1. RuMn3N (space group C2): DFT (PBE) (remark: not the ground state; doubtful) mean atomic volume 11 A^3/atom
2. Ba4Cr3SnO12 (space group C2/m): PBE+U mean atomic volume 13 A^3/atom
3. niobium phosphide (space group I4_1md), under uniaxial strain of +0.8% in the [110] direction: DFT (PBEsol) mean atomic volume 16 A^3/atom
4. NbWMo2 (space group Pm), (001) biaxial strain, ε = -1%: PET-OMAD-S (machine-learned potential) mean atomic volume 16 A^3/atom
5. WMoN2 (space group P-3m1): DFT (PBE) mean atomic volume 10 A^3/atom
6. LaRh2As2 (space group P4/nmm): MACE-MPA-0 (machine-learned potential) mean atomic volume 19 A^3/atom
7. RbBiO2 (space group R-3m): DFT (PBE) mean atomic volume 19 A^3/atom
8. TiGeO4 (space group F-43m): DFT (PBE) mean atomic volume 23 A^3/atom
9. face-centered cubic titanium: DFT (PBEsol) mean atomic volume 17 A^3/atom [expt.: Ti (P63/mmc): volume 17.66 Å³/atom (diffraction)]
10. GeSi3O8 (space group C2), (001) biaxial strain, ε = +1.2%: SCAN mean atomic volume 14 A^3/atom
11. ZnS (space group P3m1): Stillinger-Weber (force field) mean atomic volume 20 A^3/atom [expt.: ZnS (8-layer polytype, P63mc): volume 19.71 Å³/atom (diffraction)]
12. VNbS4 (space group P-6m2): DFT-LDA (remark: doubtful) mean atomic volume 17 A^3/atom
13. PdSeS (space group P2_1/c), (010) biaxial strain, ε = -0.8%: DFT (PBEsol) mean atomic volume 20 A^3/atom
14. Hf3ZrSi4S4 (space group I4mm), -0.8% biaxial strain in the (100) plane: CHGNet 0.3.0+D3(BJ) (machine-learned potential) mean atomic volume 16 A^3/atom
15. PbCdSSe (space group R3m), under uniaxial strain of -2% in the [0001] direction: revTPSS mean atomic volume 24 A^3/atom
16. MgCdZn2O4 (space group Amm2), (001) biaxial strain, ε = -1.2%: PBEsol+D3 mean atomic volume 13 A^3/atom